First-principles data

orthorhombic InGe2Te3 (space group Immm), +3% equibiaxial strain in (001) | PBEsol | volume 27.8 Å³/atom
orthorhombic Al5InSbAs5 (space group Pmm2) | r2SCAN | hole mass (harmonic mean over directions) 0.372 m_e | shear modulus (Hill average) 39.15 GPa | Young's modulus (Hill average) 98.84 GPa | Poisson's ratio (Hill average) 0.262 | Vickers hardness (empirical estimate) 5.912 GPa
monoclinic NiPd2Fe (space group P2/m), at 12 GPa | EAM (force field) | volume 12.4 Å³/atom
monoclinic Mn2V6Zr (space group C2/m) | PET-OMat-S (machine-learned potential) | bulk modulus 174 GPa
BaLuCuS2Se (space group Cmcm) | r2SCAN | electron effective mass 0.60 m_e
cubic GaMnIrFe (space group F-43m) | PBEsol | density of states within about 0.2 eV of the Fermi level 0.817 states/eV per atom | mean Fermi velocity 2.871 10⁵ m/s | spin polarisation near the Fermi level -23.94 % | shear modulus (Hill average) 70.52 GPa | Young's modulus (Hill average) 189.0 GPa | elastic constant C11 230.2 GPa
tetragonal neptunium(IV) bromide (NpBr4) (space group I41/amd), +2.25% equibiaxial strain in (100) | r2SCAN | magnetic moment 0.60 μB/atom
trigonal InPbCsCl6 (space group P312), -0.75% equibiaxial strain in (0001) | mBJ | calculated smallest direct gap 4.885 eV
Ta2PdS6 (space group C2/m), +3% biaxial strain in the (100) plane | HSE06+D3(BJ) | calculated band gap 0.51 eV [experiment: Ta2PdS6 (C2/m): band gap = 0.82 eV (nanostructure, 3 layers)]
orthorhombic Mo9Nb2Ti (space group Immm) | PBEsol | lowest optical phonon at the zone centre (negative if imaginary) 165.8 cm⁻¹
orthorhombic NiRu3 (space group Imm2) | SevenNet-0 (machine-learned potential) | formation energy 0.12 eV/atom
monoclinic InZnCuSe3 (space group Cm), lattice parameters set to CuZnGaSe3 values | HSE06 | calculated smallest direct gap 0.647 eV
orthorhombic Pt3Nb4Ti (space group Cmmm) | GAM | density of states within about 0.2 eV of the Fermi level 0.972 states/eV per atom
trigonal Pt2Hf2S3Se5 (space group P3m1), uniaxially strained by -2% along [1-100] | HLE17 | calculated smallest direct gap 1.012 eV
trigonal Sn3S3Se2Te (space group P3m1), -0.8% equibiaxial strain in (0001) | LDA (remark: doubtful: the average over energy may be far from the value at the Fermi level itself, and can even change the other way) | density of states within about 0.2 eV of the Fermi level 0.157 states/eV per atom
orthorhombic AlGaZn2La (space group Imm2) | PBEsol | formation energy -0.48 eV/atom
K5PtAuO2 (space group P4/mmm) | AM05 | shear modulus (Hill average) 13.55 GPa | Young's modulus (Hill average) 35.21 GPa | elastic constant C11 57.34 GPa | elastic constant C12 8.61 GPa | elastic constant C13 12.73 GPa | elastic constant C33 86.73 GPa
orthorhombic aluminum orthoniobate (AlNbO4) (space group P21212), +0.5% equibiaxial strain in (100) | HSE06 | calculated band gap 3.78 eV
Ta2SnO6 (space group C2/c), at 20 GPa | HSE06 | lattice constant a 16.35 Å | lattice constant b 4.670 Å | lattice constant c 5.040 Å | density 10.04 g/cm³ | mean distance to the nearest neighbour 1.966 Å | shortest distance from Ta to its first shell of neighbours 1.878 Å
trigonal carborundum (SiC) (space group P3m1), +0.75% shear deformation between [11-20] and [0001] | r2SCAN (remark: doubtful) | electron effective mass 0.35 m_e [experiment: unstrained SiC (phase not stated): electron mass = 0.6 m_e]
tetragonal NiPt2Co (space group P4/mmm) | PBEsol+SOC | magnetic moment 0.75 μB/atom
monoclinic AgTe2O5 (space group C2/c), +0.8% equibiaxial strain in (001) | EV93 | density of states within about 0.4 eV of the Fermi level 0.255 states/eV per atom
orthorhombic Al3Ru3WTi (space group Pmm2) | PET-MAD-S 1.6 (machine-learned potential) (remark: without LO-TO splitting) | highest zone-center phonon 453 cm-1
tetragonal AgMg2CaSi (space group I4mm) | SevenNet-0 (machine-learned potential) | lowest optical phonon at the zone centre (negative if imaginary) 95.67 cm⁻¹
orthorhombic HgCdCu4Br8 (space group Amm2) | optB88-vdW | electron effective mass 0.20 m_e
trigonal U2N2Se (space group P-3m1) | AM05 | magnetic moment 0.51 μB/atom
NpNi2Si2 (space group I4/mmm) | PET-OMat-S (machine-learned potential) | volume 14.9 Å³/atom
orthorhombic AlZnZr2 (space group Pmmm) | r2SCAN | density of states within about 0.2 eV of the Fermi level 0.676 states/eV per atom | mean Fermi velocity 3.430 10⁵ m/s | shear modulus (Hill average) 42.86 GPa | Young's modulus (Hill average) 113.5 GPa | Poisson's ratio (Hill average) 0.324 | longitudinal speed of sound in a polycrystal 5.201 km/s
Ru7Rh2Ni (space group P3m1) | r2SCAN | formation energy 0.03 eV/atom
orthorhombic lithium hydroselenide (LiHSe) (space group Pmc21), lattice parameters set to LiHS values | PBEsol | mean distance to the nearest neighbour 1.817 Å | mean distance from the Se site to its first shell of neighbours 1.490 Å
trigonal InCu2BiCo2 (space group P3m1) | PET-OMat-S (machine-learned potential) (remark: without LO-TO splitting) | highest zone-center phonon 212 cm-1
P2-sodium cobalt oxide (space group P63/mmc), +3% shear deformation between [1-100] and [0001] | PBEsol | energy relative to the unstrained cell 1.588 meV/atom | shear stress 1.806 GPa